Calculated properties

compound	symmetry	theory	remark	formation energy per atom [eV per atom]	measured
cubic strontium nitrate	No. 205	RPBE	-	-0.96	formation enthalpy = -233.8 kcal/mol (298 K)
tetragonal Ga5Ba4LiSe12	No. 114	rVV10	-	-1.22	-
trigonal Al3Pt2	No. 164	vdW-DF3-opt2	-	-1.00	formation enthalpy = -475 kJ/mol (quoted from the de Boer and Pretorius compilations)
kagome-staircase nickel orthovanadate	-	optB88-vdW	-	-1.83	-
tetragonal dimanganese boride	-	RPBE	-	-0.39	formation enthalpy = -91.6 kJ/mol (tetragonal, 298 K)
orthorhombic perovskite samarium scandate	-	vdW-DF2	-	-3.86	-
wurtzite InN	P63mc	DFT-r2SCAN	-	-0.10	formation enthalpy = -4.8 kcal/mol, or -0.104 eV/atom (298 K)
anglesite (PbSO4)	Pnma	r2SCAN+D3	-	-1.62	formation enthalpy = -219.9 kcal/mol (BaSO4 type, 298 K)
cubic cadmium fluoride	-	BEEF-vdW, with its ensemble's spread	-	-2.31	formation enthalpy = -700 kJ/mol (298 K, thermochemical tables)
tetragonal MoNa3O4Cl	No. 129	r2SCAN+D3	-	-2.23	-
chalcopyrite copper iron sulfide	-	revPBE+D3	D3 may have made this false	-0.44	formation enthalpy = -194.9 kJ/mol, or -0.505 eV/atom (chalcopyrite, 298.15 K)
TmIn3	Pm-3m	BLYP	-	-0.27	-
cubic nickel chromite	-	r2SCAN+U	-	-2.03	formation enthalpy = -1375.7 kJ/mol (cubic, 298 K)
alpha-dysprosium(III) sulfide	-	DFT-PBEsol	-	-2.15	-
ZrIr	Pm-3m	B3LYP	-	-0.98	-
rhombohedral Fe3Y	No. 166	r2SCAN+D3	-	0.01	-
Ti2Ag	I4/mmm	rVV10	-	-0.06	formation enthalpy = -6.901 kJ/mol (powder, direct synthesis calorimetry)
orthorhombic BaV2O8Se	No. 62	r2SCAN+D3	-	-2.33	-
chalcopyrite cadmium germanium arsenide	No. 122	B3LYP	-	-0.15	formation enthalpy = -64.8 kJ/mol
skutterudite Os4CeP12	-	optB88-vdW	-	-0.62	-
tetragonal Au2Zr	No. 139	BEEF-vdW, with its ensemble's spread	-	-0.53	-
monoclinic osmium tetroxide	No. 15	revPBE	it relaxed far from the starting structure	-1.02	formation enthalpy = -394 kJ/mol (298 K, Kubaschewski thermochemical tables)
monoclinic V3BiPb3O12	No. 9	revPBE	-	-1.86	-
CsNO3	P31	DFT-PBEsol	-	-1.12	formation enthalpy = -506 kJ/mol (298 K)
monoclinic hafnium oxide	No. 14	rVV10	-	-3.70	formation enthalpy = -1144.7 kJ/mol (monoclinic, 298 K)
monoclinic barium azide	No. 11	r2SCAN+rVV10	-	-0.29	formation enthalpy = -0.0329 eV/atom (298 K)
monoclinic Hg3Tl2Te4	No. 15	HSEsol	-	-0.26	-
B2 PdLu	-	DFT-PBEsol	-	-0.91	-
B1 silver chloride	-	HSE06+D3	-	-0.60	formation enthalpy = -127 kJ/mol (cubic, 298 K)
brannerite-type MgV2O6	C2/m	HSE06+D3	-	-2.48	formation enthalpy = -526.19 kcal/mol (298 K)
foordite tin niobate	-	r2SCAN+D4	-	-2.63	-
Ti2GeC MAX phase	P63/mmc	DFT-r2SCAN	-	-0.89	-